Calculated properties

compound, symmetry, case, method, cell volume per atom [Å^3/atom], experimental value
Ti, Im-3m, -, DFT-LDA, 16.0, "volume 17.68 Å³/atom (298 K, diffraction)"
Hf2ZrGe2O10, R3m, -, DFT (PBEsol), 10.1, -
trigonal GaBNP, No. 156, 5 GPa, DFT (PBE), 11.7, -
CdHgSe2, P-4m2, -3% biaxial strain in the (001) plane, DFT-LDA, 27.9, -
3R-NbSe2, R3m, -4.5% biaxial strain in the (0001) plane, GFN1-xTB (tight binding), 16.5, unstrained NbSe2 (R3m): volume 21.62 Å³/atom (diffraction)
KScPb2Se6, Amm2, -, r2SCAN meta-GGA, 33.4, -
trigonal In6N5P, No. 156, under biaxial strain of -1.6% in the (0001) plane, r2SCAN meta-GGA, 16.7, -
hexagonal GeSiC2, No. 187, -, DFT-LDA, 14.4, -
triclinic Hf2ZrSnO8, No. 1, uniaxial strain ∥ [001]: +2.4%, r2SCAN meta-GGA, 11.8, -
rhombohedral CdZnSSe, No. 160, under biaxial strain of -0.5% in the (0001) plane, DFT (PBEsol), 23.3, -
orthorhombic SiO2 (silica), No. 56, under biaxial strain of +3% in the (100) plane, r2SCAN meta-GGA, 14.0, unstrained SiO2 (P3221): volume 12.54 Å³/atom (diffraction)
VSnS4, P3m1, -2.25% biaxial strain in the (0001) plane, PBE+D3(BJ), 19.2, -